1. epsilon-Mn₄N: PBE (remark: doubtful) volume 10.5 Å³ per atom [expt.: volume = 11.57 Å³/atom (diffraction)]
2. ordered Mg₀.₁₂₅Cd₀.₈₇₅S₀.₇₅Se₀.₂₅ (space group P3m1): PET-MAD-S 1.6 (machine-learned potential) volume 25.8 Å³ per atom
3. In2GaNAs2 (space group P3m1): PBEsol volume 21.8 Å³ per atom
4. Sr2AlTaO6 (space group P4/mmm), -1% biaxial strain in the (001) plane: PBEsol volume 11.9 Å³ per atom
5. TaMnFe₄ (space group P-6m2): PBE volume 12.7 Å³ per atom
6. ordered Sc₀.₂₅In₀.₂₅Al₀.₅N (space group P3m1), biaxial ε∥ = -2.25%, (11-20) plane: PET-MAD-S 1.6 (machine-learned potential) volume 12.3 Å³ per atom
7. Ni₂In₃ (space group P-3m1), biaxial ε∥ = +1%, (11-20) plane: PBEsol volume 17.4 Å³ per atom [expt.: unstrained Ni2In3 (P-3m1): volume = 17.65 Å³/atom (diffraction)]
8. hcp Ag (space group P6₃/mmc): PET-MAD-S 1.6 (machine-learned potential) volume 17.5 Å³ per atom [expt.: volume = 17.81 Å³/atom (diffraction)]
9. K₄CdP₂ (space group R-3m), uniaxially strained by +0.8% along [11-20]: r²SCAN volume 36.2 Å³ per atom
10. Sr₂TiIrO₆ (space group I4/m): MACE-MPA-0 (machine-learned potential) volume 12.5 Å³ per atom
11. rock-salt AgCl, uniaxially strained by -0.75% along [110]: PBEsol volume 20.2 Å³ per atom [expt.: unstrained AgCl (Fm-3m): volume = 21.33 Å³/atom (diffraction)]
12. cubic perovskite SrCoO₃, biaxial ε∥ = +1%, (001) plane: PBEsol volume 10.9 Å³ per atom [expt.: unstrained SrCoO3 (Pm-3m): volume = 11.23 Å³/atom (diffraction)]
13. ordered GaP₀.₅As₀.₂₅Sb₀.₂₅ (space group Pmm2): GFN1-xTB (tight binding) volume 24.4 Å³ per atom
14. SnGeIn₂Te₅ (space group R3m): rev-vdW-DF2 volume 30.7 Å³ per atom
15. GaBNSb (space group P-6m2): LDA volume 17.6 Å³ per atom
16. In₂O₃ (space group P3₁21), biaxial ε∥ = -1%, (11-20) plane: PBEsol volume 12.1 Å³ per atom [expt.: unstrained In2O3 (R-3c): volume = 12.61 Å³/atom (diffraction)]
17. GaAlNSb (space group Pmm2): PET-OMat-S (machine-learned potential) volume 19.0 Å³ per atom
18. ordered Ta₀.₅Nb₀.₅Mn₂ (space group F-43m): PBEsol volume 12.7 Å³ per atom
19. YAlN2 (space group P4/mmm): rVV10 volume 12.5 Å³ per atom
20. CaPbC₂O₆ (space group R-3): MACE-MPA-0 (machine-learned potential) volume 14.0 Å³ per atom
21. ordered Sc₀.₅In₀.₅N (space group P2/m): PET-OMAD-S (machine-learned potential) volume 11.9 Å³ per atom
22. Ti₃Al₅ (space group Pmmm): EAM (force field) volume 17.2 Å³ per atom
23. rhombohedral InSe, biaxial ε∥ = +1%, (0001) plane: r2SCAN+rVV10 volume 29.8 Å³ per atom
24. Sb₂Te₃ (space group R-3m), biaxial ε∥ = +2%, (0001) plane: PBEsol+D3(BJ) volume 31.2 Å³ per atom [expt.: unstrained Sb2Te3 (R-3m): volume = 31.97 Å³/atom (302 K, diffraction)]
25. BiMnSnO5 (space group C2/m): PBE+U volume 15.3 Å³ per atom
26. Na₆CSe (space group P-6m2): PET-OMat-S (machine-learned potential) volume 23.3 Å³ per atom
27. ordered Si₀.₅Ge₀.₅ (space group Pmm2): PBE+SOC volume 22.1 Å³ per atom
28. ordered Hf₀.₂₅Zr₀.₅Ti₀.₂₅Se₂ (space group I-42m): r²SCAN volume 23.8 Å³ per atom
29. Hg2SeTe (space group R3m), -2% uniaxial strain along [0001]: PBE volume 33.4 Å³ per atom
30. TiSiGe (space group Pnma): r²SCAN volume 15.0 Å³ per atom
31. GaAlN2 (space group R3m), R3m order with 25% unlike pairs: SevenNet-0+D3(BJ) (machine-learned potential) volume 11.0 Å³ per atom
32. ordered W₁.₅Mo₁.₅BP (space group Amm2), biaxial ε∥ = -1%, (001) plane: LDA volume 12.2 Å³ per atom